HISS predicts that W2S3Te (Imm2) has a calculated energy gap of 0.6 eV.
HSE06 predicts that NaRb2N (C2) has a calculated energy gap of 0.0 eV.
PBEsol gives strontium orthogermanate (Sr2GeO4) (P21/c) a calculated energy gap of 3.7 eV.
HSE06 gives FeAuF6 (R-3) (+0.8% biaxial strain in the (10-10) plane) a calculated energy gap of 2.6 eV.
GW (G₀W₀@r²SCAN) gives CsNaAuBi (Ama2) a calculated energy gap of 1.0 eV.
LDA predicts that quaternary Heusler CrFeCoGa has a calculated energy gap of 0.0 eV.
In experiments on Nb2InC (P63/mmc), the band gap is 0 eV (a metal, no gap). LDA gives Nb2InC (R3m) a calculated energy gap of 0.0 eV.
HSE06 gives KGeP (P63mc) a calculated energy gap of 1.4 eV.
As measured, La4Se3O4 (Amm2) has a band gap of 1.89 eV (diffuse reflectance). HISS predicts that La4Se3O4 (Amm2) has a calculated energy gap of 2.4 eV.
MN15 predicts that Be4Zn4S7Se (P3m1) has a calculated energy gap of 5.3 eV.
When LiBr (Fm-3m) is measured, the band gap is 7.9 eV. HSE06@PBE predicts that rock-salt lithium bromide has a calculated energy gap of 6.3 eV.
LDA gives RbAlC2O6 (R-3) a calculated energy gap of 4.8 eV.
HSEsol gives Zr2VB4 (Immm) a calculated energy gap of 0.0 eV.
HSEsol+SOC predicts that GaGeSi6 (R3) has a calculated energy gap of 0.0 eV.
Measurements on Fe2P (P-62m) find a band gap of 0 eV (metallic, no gap). r²SCAN+rVV10 gives diiron phosphide (Fe2P) (I4/mcm) a calculated energy gap of 0.0 eV.
PBEsol gives strontium carbide (SrC2) (C2/c) (on the lattice of BaC2) a calculated energy gap of 2.7 eV.
HSE06 gives ZnLi3 (Pm-3m) (on the lattice of ZnAg3) a calculated energy gap of 0.0 eV.
Experiment gives MgO (Fm-3m) a band gap of 7.7 eV (approximate). LC-ωPBE gives magnesium oxide (MgO) a calculated energy gap of 12.3 eV.
MS-PBEl predicts that BeCu2PbSe4 (I-42m) has a calculated energy gap of 0.0 eV.
r²SCANh predicts that Al2NP (P3m1) (-1% biaxial strain in the (0001) plane) has a calculated energy gap of 0.6 eV.
HSE06 predicts that TlNbOBr4 (C2) (+5.4% shear strain between [010] and [100]) has a calculated energy gap of 1.8 eV.
HSE06 predicts that InZn (Fd-3m) has a calculated energy gap of 0.0 eV.
HSE06@PBE gives BeCd2SeTe2 (P3m1) a calculated energy gap of 1.3 eV.
In the lab, Al0.5In0.5P (alloy, F-43m) shows a smallest direct gap of 2.61 eV (film, 6e+17 carriers per cm³, p-type cladding layer in laser structure, photoreflectance). M08-SO gives InAlP2 (P3m1) a calculated energy gap of 4.0 eV.